Computed values

AlSe$_4$V (C2, monoclinic)
functional: GGA-PBEsol
calculated band-gap energy: 0.3 eV

β-GaS (P63/mmc), sheet, 2 layers
functional: PBE+rVV10L
calculated band-gap energy: 2.1 eV
experiment: GaS (beta-GaS, hexagonal layered, P63/mmc): band gap = 2.44 eV (few layers, 10.3 nm, spectroscopic imaging ellipsometry)

Bi$_2$O$_2$Se(101) surface (I4/mmm, tetragonal), 7.4 Å film
functional: HSE06+D3(BJ)
calculated band-gap energy: 2.5 eV

GeN$_2$Zn(10$\bar{1}$0) surface (R$\bar{3}$m, rhombohedral), 5.1 Å film
functional: GGA-PBEsol
calculated band-gap energy: 0.0 eV
experiment: bulk GeN2Zn (orthorhombic, Pna21): band gap = 3.3 eV